Formula & Space group & experiment & Theory & Volume [Å³/atom] \\
\hline
CaRhSb₂ & P4/nmm & - & r2SCAN & 24.2 \\
HfTaSb2 & P21 & - & HISS & 20.5 \\
Ti₂Rh₆B & Fm3̄m & - & r²SCAN+rVV10 & 13.3 \\
BaCaMg₄Au₆ & I4/mmm & - & PET-OMat-S (machine-learned potential) & 21.3 \\
YGaN₂ & P3m1 & - & PBEsol & 14.6 \\
TiTe & P4/nmm & TiTe (P63/mmc): volume = 20.34 Å³/atom (diffraction) & r²SCAN+D3(BJ) & 22.2 \\
CaY₂Ru & P4/mmm & - & r2SCAN & 28.5 \\
CdZrF6 & Fm-3m & - & r2SCAN & 18.9 \\
RuIrO₄ & I4₁md & - & r²SCAN+rVV10 & 10.4 \\
SrPbPt₂F₁₂ & R3̄m & - & PBEsol & 13.4 \\
LaScPd₂Ga₂ & P3̄m1 & - & PET-MAD-S 1.6 (machine-learned potential) & 20.2 \\
CrIr₂ & Cmcm & - & r2SCAN & 13.3 \\